In the lab, unstrained SiO2 (rutile (stishovite), P42/mnm) shows a highest zone-centre phonon of 967 cm⁻¹ (Raman scattering).
Task: estimate the DFT (r2SCAN) result for moganite (SiO<sub>2</sub>) (+1.5% (010) biaxial strain) (remark: without LO-TO splitting).
Answer: highest optical phonon frequency at Γ 1204 1/cm

Task: estimate the LC-ωPBE result for trigonal Al<sub>3</sub>PSb<sub>2</sub> (P3m1) (uniaxial strain ε = -1.6% along [0001]).
Answer: computed energy band gap 5.44 eV